Computed values

Sc2MnNi3 [P63/mmc] by r2SCAN -> density 6.26 g/cm³, energy above competing phases -12 meV/atom, cohesive energy 4.64 eV/atom, states at Fermi level 0.53 per eV per atom
(110)-oriented Ce3Sn5 surface [Cmcm] by r2SCAN -> work function 3.7 eV
Gd2CuO4 [I4/mmm] by r2SCAN -> volume 13 Å³/atom; vs experimental value: volume = 12.85 Å³/atom (diffraction)
YZrPt6 [P4/mmm] by r2SCAN -> shear modulus 90 GPa, Young's modulus 236 GPa
Cu5FeO8 [F-43m] by r2SCAN+U -> formation energy -0.8 eV/atom
Zr3SnO8 [P-43m] by AMSET (on r2SCAN's bands) -> mobility of electrons in the photodiode 6.5 cm²/(V s), mobility of holes in the photodiode 2.5 cm²/(V s)
Cd3In2S6 [Cm], carriers: holes by PBEsol, with HSE06's band energies -> hole mobility from full matrix elements, along the best axis 27 cm²/(V s), weighted hole mobility, the mobility times the density-of-states mass to the power 3/2 51 cm²/(V s), momentum relaxation time of holes 7 fs, size of the Seebeck coefficient with 10¹⁸ holes per cm³, by that model 570 μV/K, acoustic phonons' share of the holes' resistance, to the nearest 5% 5 %, holes' density-of-states mass on HSE06's bands 2.61 mₑ
Nb2N3 [Pnma] by r2SCAN -> bulk modulus 327 GPa; vs experimental value: bulk modulus = 300 GPa (compression in a diamond anvil cell)
YTcSi [P4/nmm] by r2SCAN -> net magnetic moment 0.1 μB/atom
KAg2AsO4 [I-42m] by DD-r2SCANH with spin-orbit coupling -> computed band gap 3.0 eV
In4Sb3Se [I4/mmm] by r2SCAN+rVV10 -> density 6.98 g/cm³, energy above competing phases 99 meV/atom, cohesive energy 2.92 eV/atom, states at Fermi level 0.37 per eV per atom
monoclinic AgO by HSE06 -> formation energy 0.1 eV/atom; vs experimental value: formation enthalpy = -5.8 kcal/mol for Ag2O2 (298 K)
CaHfN2 [R-3m] by perturbation theory (r2SCAN) -> electronic permittivity, as AMSET was given it 8.1
orthorhombic BaCu2Se2 by HSE06+D3 -> net magnetic moment 0.0 μB/atom
Mg2V2O7 [P-1] by r2SCAN -> computed band gap 3.1 eV
Ca5In2Sb6 [Pbam], temperature: 600, carriers: electrons, doping: 19 by strained cells' stresses (r2SCAN+rVV10) -> longitudinal modulus, as AMSET was given it 74 GPa